* V5IrSi2 [P-4m2, No. 115]: PET-OMat-S (machine-learned potential) lowest ω_opt(Γ) (< 0 if imaginary) 142.6 1/cm
* Ag4Cd2SiGeS8 [Pm, No. 6], -2% biaxial strain in the (001) plane: Hartree-Fock calculated minimum vertical band gap 8.809 eV
* C4H8CuN2O4 [P2_1/c, No. 14], at 2 GPa: PBEsol+DMFT largest local d moment surviving at long times in the paramagnet 0.808 μ_B, largest instantaneous d-shell magnetic moment 0.912 μ_B
* K2NiPbO4 [P2/m, No. 10], spins alternating (001) planes: GAM (remark: doubtful: it includes the strain energy of another functional's geometry) relative energy E_rel (FM-initialized state taken as zero) -0.80 meV per Ni atom
* AlBNP [C2/m, No. 12]: DFT (r2SCAN) (remark: doubtful: it includes the strain energy of another functional's geometry) ΔEf -0.74 eV atom⁻¹
* Fe2Si (diiron silicide) [P-62m, No. 189]: optB86b-vdW+SOC net spin moment 1.30 μB per atom
* ST12 germanium, +1% biaxial strain in the (001) plane: hybrid DFT (HSE06) electron band mass 0.10 mₑ; vs experiment: unstrained Ge (Fd-3m): electron mass 1.64 m_e (heavy electrons (larger of two masses))
* HfTi2PdNi3P4 [Pm, No. 6], at 4 GPa: optB88-vdW calculated band-gap energy 0.00 eV
* Li2MgZnN2 [R3m, No. 160]: hybrid DFT (HSE06) (remark: doubtful: it includes the strain energy of another functional's geometry) ΔEf -0.49 eV atom⁻¹
* C2As2F12N2Te4 [P21/c], at 8 GPa: BEEF-vdW calculated band-gap energy 1.16 eV
* InTlF6 [P-3, No. 147]: DFT-PBEsol V/N 15.3 Å³/atom
* TaW4Cr4 [I4/mmm, No. 139], +2% biaxial strain in the (001) plane: DFT-PBEsol density of states within about 0.2 eV of the Fermi energy 0.557 states/eV per atom, strain-induced change in total energy 17.36 meV per atom, average in-plane stress (σxx + σyy)/2 (tensile > 0) 9.775 GPa
* Na2MgHgF6 [R3, No. 146], R3 order with 46% unlike pairs: DFT (r2SCAN) ΔEf -2.81 eV atom⁻¹
* TaPt3Se8 [C2/m, No. 12], at 6 GPa: mBEEF density of states within about 0.4 eV of the Fermi energy 0.305 states/eV per atom
* CaC2 (calcium carbide) [I4/mmm, No. 139], at 6 GPa: DFT-PBEsol calculated minimum vertical band gap 1.915 eV
* Ta4CrW3N4 [I4mm, No. 107], +3% biaxial strain in the (001) plane: hybrid DFT (HSE06) density of states within about 0.4 eV of the Fermi energy 0.260 states/eV per atom, strain-induced change in total energy 45.49 meV per atom, average in-plane stress (σxx + σyy)/2 (tensile > 0) 19.39 GPa
* ZrVCu2Ga4 [P4mm, No. 99]: DFT (r2SCAN) density of states within about 0.2 eV of the Fermi energy 0.507 states/eV per atom
* C4H5N3S [P-1, No. 2]: HSE03+SOC (remark: doubtful) directionally averaged hole effective mass (harmonic mean) 3.873 mₑ
* BaSrPt2Pb6 [Amm2, No. 38], on the lattice of BaSrPt2Sn6: WC calculated band-gap energy 0.00 eV
* BaIrIn2 [Cmcm, No. 63], at 3 GPa: hybrid DFT (HSE06) calculated band-gap energy 0.00 eV
* BaMgAg2Al [I-4m2, No. 119], +1% uniaxial strain along [110]: WC density of states within about 0.2 eV of the Fermi energy 0.565 states/eV per atom
* C18Br2F10N2S2 [P2_1/c, No. 14]: r²SCAN+D3(BJ) V/N 14.0 Å³/atom; vs experiment: volume 14.10 Å³/atom (110 K, diffraction)
* Mg2CdS2Te [Cmc21], +1.5% biaxial strain in the (001) plane: r²SCANh calculated minimum vertical band gap 3.249 eV
* WV3C2N2 [P-6m2, No. 187]: PBEsol+DMFT largest local d moment surviving at long times in the paramagnet 0.340 μ_B, largest instantaneous d-shell magnetic moment 1.802 μ_B, QP mass enhancement 1.382
* Sn4HgSeTe4 [I4mm, No. 107]: hybrid DFT (HSE06) V/N 30.5 Å³/atom
* LaAlSe2 [Cm, No. 8], at 3 GPa: GW (G0W0@r²SCAN) strong optical absorption onset E_onset at 10 μm⁻¹ 2.188 eV, spectral reflectance at 589 nm 35.35 %, n(589 nm) 3.900, imaginary part of the refractive index at 589 nm 0.346, n(193 nm) 2.495, imaginary part of the refractive index at 193 nm 2.110
* Mn2CoSi3 [Cmmm, No. 65]: PBEsol+SOC (remark: not the ground state) net spin moment 0.66 μB per atom
* PuSi (plutonium monosilicide) [Pm-3m, No. 221]: hybrid DFT (HSE06) V/N 21.0 Å³/atom; vs experiment: PuSi (Pnma): volume 21.85 Å³/atom (diffraction)
* EuHg [Pm-3m, No. 221], started as Pnma: hybrid DFT (HSE06) calculated band-gap energy 0.00 eV
* In2Al2PAs3 [Cmm2]: HSE03 calculated band-gap energy 1.54 eV
* Mn2Ni4PtPd [Pmmm, No. 47], +1.5% biaxial strain in the (001) plane: DFT (r2SCAN) net spin moment 1.38 μB per atom
* Ba2SrNb3O9 [Cmmm, No. 65]: SevenNet-l3i5 (machine-learned potential) V/N 14.1 Å³/atom